Task: estimate the r2SCAN+SOC result for tungsten hemicarbide [Pnnm, No. 58].
Answer: V/N 12.4 A^3/atom

Q: What does PBEsol+D3(BJ) give for antimony(III) bromide [C2/m, No. 12]?
A: The V/N is 31.2 A^3/atom.
When SbBr3 (P212121) is measured, the volume is 34.39 Å³/atom (diffraction).